Calculated properties

Within HSE06, InOPSe2Te [#1] is found to have a calculated E_g of 2.4 eV.
Rb2FeRuO6 [R3m] was studied in rMS-RPBEl (remark: doubtful: it includes the strain energy of another functional's geometry), where its energy relative to the composition-weighted average of RbRuO3 and RbFeO3 in their R-3m forms equals -50.61 meV/atom.
Within r2SCAN, In2LaSbTe6 [#6] (remark: doubtful: it includes the strain energy of another functional's geometry) is found to have a formation energy from the elements of -0.7 eV atom⁻¹.
AuCd5Pd2 [#65] was studied in vdW-DF3-opt1, where its formation energy from the elements equals -0.3 eV atom⁻¹.
Sn4S6TeSe [Pm] was studied in r²SCAN+D3(BJ), where its density ρ equals 4.858 g cm⁻³, its average distance from each atom to its closest neighbor equals 2.611 angstrom, its lattice constant a equals 6.453 angstrom, its b-axis length equals 3.743 angstrom, its cell length c equals 12.37 angstrom and its conventional unit cell angle β equals 90.01 degrees.
Mo2SnC [P-6m2] (on the lattice of Mo2GaC) was studied in PBEsol+DMFT, where its maximum dynamically screened moment of a d shell in the paramagnetic state equals 0.123 μ_B, its max. instantaneous d moment equals 1.739 μ_B and its m*/m_band equals 1.106.
Within OFR2, Ge3PtSr [#42] is found to have a density of states within about 0.4 eV of the Fermi energy of 0.316 states/eV per atom.
Within HSEsol, P2W [#71] (lattice parameters set to TaP2 values) is found to have a density of states within about 0.2 eV of the Fermi energy of 0.409 states/eV per atom.
AlAs3Ga3N [#8] was studied in r2SCAN, where its density of states within about 0.2 eV of the Fermi energy equals 0.028 states/eV per atom.
BaCu2Si [Pmmn] was studied in PBEsol, where its lowest optical phonon frequency at Γ (imaginary shown as negative) equals 51.48 cm⁻¹, its EPC constant λ equals 0.326 and its mean free path of electrons at 300 K equals 7.681 nm.
SnTe2 [#139] was studied in SCAN+rVV10, where its density of states within about 0.2 eV of the Fermi energy equals 0.568 states/eV per atom.
Within HSE06, AcNa2S4Y [#10] is found to have a lattice constant a of 7.102 angstrom, a b-axis length of 4.160 angstrom, a cell length c of 7.232 angstrom, a density ρ of 4.051 g cm⁻³, an average distance from each atom to its closest neighbor of 2.852 angstrom and a conventional unit cell angle β of 109.9 degrees.
Within r2SCAN, Ir3Nb [#221] (biaxial ε_∥ = +2.25%, (001) plane) is found to have a lowest optical phonon frequency at Γ (imaginary shown as negative) of 115.7 cm⁻¹.
Within PBEsol, Bi4Pd4Zr3 [#121] is found to have a calculated E_g of 0.3 eV.
Br2IIn [#8] was studied in rVV10, where its CBM effective mass equals 0.28 m0.
Pb2SSnTe2 [#156] (biaxial ε_∥ = -0.8%, (0001) plane) was studied in PET-OMat-S (machine-learned potential), where its lowest optical phonon frequency at Γ (imaginary shown as negative) equals 29.64 cm⁻¹.
InSnSb [P3m1] was studied in HSE06, where its formation energy from the elements equals 0.0 eV atom⁻¹.
Within r²SCAN+D4, 8H-CSi is found to have a lowest optical phonon frequency at Γ (imaginary shown as negative) of 115.0 cm⁻¹, an average high-frequency dielectric constant of 6.576, a direction-averaged n(0) of 2.564 and a double refraction (n_e − n_o) of 0.031. When CSi (3C (beta, cubic zinc blende), F-43m) is measured, the electronic permittivity is 6.49 (visible/NIR optical measurements). When CSi (8-layer polytype, P63mc) is measured, the size of the birefringence is 0.0377 (doped, at 584 nm, interference fringes in a prism). When CSi (phase not stated) is measured, the refractive index is 2.55.
Within LAK, AsCuO4 [#82] (remark: doubtful: it includes the strain energy of another functional's geometry) is found to have a formation energy from the elements of -1.0 eV atom⁻¹.
Within PBEsol, Cd3Pt4Hg [I4/mmm] is found to have a volume of 17 A^3/atom.
Within PBEsol on HSE06 bands + spin-orbit coupling, ordered Sc0.5Al0.5N [#115] (biaxial ε_∥ = -1%, (110) plane) (remark: doubtful) is found to have an electron mobility (directional average, 300 K) of 334.8 cm² V⁻¹ s⁻¹, a mean μ_e in the strained plane at 300 K of 328.1 cm² V⁻¹ s⁻¹ and an out-of-plane electron mobility at 300 K under in-plane strain of 348.2 cm² V⁻¹ s⁻¹.
Within OFR2, Br3OW [#12] (uniaxial [100] strain of +2%) is found to have a calculated E_g of 0.0 eV.
Within LDA, Ba2CaRuSe6 [#87] (remark: doubtful: it includes the strain energy of another functional's geometry) is found to have a formation energy from the elements of -1.1 eV atom⁻¹.
Cr3Si-type AsV3 was studied in r2SCAN (remark: without LO-TO splitting), where its top zone-centre optical mode equals 294 cm⁻¹.
Ge2S2Se4Sn [#156] was studied in rVV10, where its Voigt–Reuss–Hill shear modulus equals 14.77 GPa, its Hill-averaged Young's modulus equals 39.05 GPa, its C11 equals 95.13 GPa, its C12 equals 34.30 GPa, its C13 equals 25.52 GPa and its C33 equals 30.19 GPa.
Within PBEsol, Nb3Ru4Ag [I4/mmm] is found to have a volume of 15 A^3/atom.
Within HSEsol, MnP-type WP [Pnma] is found to have a density of states within about 0.2 eV of the Fermi energy of 0.288 states/eV per atom.
Al4In2P3Sb3 [#156] (lattice parameters set to In2Ga4P3Sb3 values) was studied in r2SCAN, where its average distance from each atom to its closest neighbor equals 2.479 angstrom and its Al-site bond length averaged over the 4 nearest neighbours equals 2.551 angstrom.
BaGeMg4Si2 [#123] was studied in PBEsol, where its calculated E_g equals 0.0 eV.
Within MS-B86bl, Al8P5Sb3 [Pm] (+1.5% biaxial strain in the (010) plane) is found to have a calculated E_g of 0.6 eV.
GaIn3S3Te [#6] was studied in r²SCAN+D3(BJ) (remark: doubtful: it includes the strain energy of another functional's geometry), where its formation energy from the elements equals -0.6 eV atom⁻¹.
Within r²SCAN+D3(BJ), ZrAuF6 [P-1] (remark: without LO-TO splitting) is found to have a top zone-centre optical mode of 608 cm⁻¹.